Computed values

When the (110) surface of V4Mo5 in I4/mmm (6.5 Å film) is calculated with HSE06, the theoretical band gap is 0.00 eV.
In experiments on RhTi2 (phase not stated), the band gap is 0 eV (a metal, no gap). When RhTi2 in Cmcm is calculated with HSE06, the theoretical band gap is 0.00 eV.
We ran HSE06 on Au3Cu2Pd3 in Amm2 and found that its theoretical band gap is 0.00 eV.
When the (100) face of MgSr2Sb2 in Cmc21 (9.5 Å thick layer) is calculated with HISS, the theoretical band gap is 1.20 eV.
We ran AM05 on the (100) face of InAg8Au2 in C2/m (14.2 Å thick layer) and found that its theoretical band gap is 0.00 eV.
We ran HSE03 on the (110) surface of PdNi2Al3 in P4/mmm (8.2 Å film) and found that its theoretical band gap is 0.00 eV.
When the (10-11) face of Ni2Co3 in R-3m (4.2 Å thick layer) is calculated with r2SCAN, the theoretical band gap is 0.00 eV.
When the (110) face of In4ZrSc5 in P4/mmm (9.3 Å thick layer) is calculated with HSE12s, the theoretical band gap is 0.00 eV.
We ran PBEsol on the (11-20) face of In3AuCo in P3m1 (4.5 Å thick layer) and found that its theoretical band gap is 0.00 eV.
We ran HSE12s on Zr7Hf2 in P-62m and found that its theoretical band gap is 0.00 eV.
We ran r2SCAN on RhIrSrO6 in P312 and found that its theoretical band gap is 0.00 eV.
We ran PBEsol on the (110) face of In5Ag in P4/mmm (9.2 Å thick layer) and found that its theoretical band gap is 0.00 eV.
When the (001) face of NiNbB2 in Pnma (4.1 Å thick layer) is calculated with HSE12, the theoretical band gap is 0.00 eV.
In the lab, bulk Cu3Pt (disordered fcc (A1), Fm-3m) shows a band gap of 0 eV (metallic, no gap). We ran r²SCAN+SOC on the (100) face of Cu3Pt in I4/mmm (5.6 Å thick layer) and found that its theoretical band gap is 0.00 eV.
When the (10-10) surface of Ca3Mg3In2Ga in P-62m (6.9 Å film) is calculated with HSE06, the theoretical band gap is 0.00 eV.
Measurements on bulk ZrBaN2 (P4/nmm) find a band gap of 1.97 eV (polycrystal, optical absorption edge). We ran r2SCAN on the (100) face of ZrBaN2 in P4/nmm (4.1 Å thick layer) and found that its theoretical band gap is 1.69 eV.
When the (11-20) surface of AgBr3 in R-3m (8.4 Å film) is calculated with r2SCAN, the theoretical band gap is 1.14 eV.
When the (010) surface of SrSn2Se3 in Pmc21 (11.0 Å film) is calculated with HISS, the theoretical band gap is 1.82 eV.
We ran HISS on the (110) face of AcSCl in F-43m (12.3 Å thick layer) and found that its theoretical band gap is 4.54 eV.
We ran HSE06 on the (001) face of Ca3Sr7 in P-1 (10.2 Å thick layer) and found that its theoretical band gap is 0.00 eV.
We ran r2SCAN on the (001) face of W4Ta2Ti in C2/m (14.2 Å thick layer) and found that its theoretical band gap is 0.00 eV.
When MgSnO2 in Pmm2 is calculated with r2SCAN, the theoretical band gap is 1.44 eV.
We ran HSE12+SOC on the (100) surface of VIr5 in Cmmm (3.8 Å film) and found that its theoretical band gap is 0.00 eV.
When the (110) face of SnGeO4 in I41md (9.2 Å thick layer) is calculated with HISS, the theoretical band gap is 4.50 eV.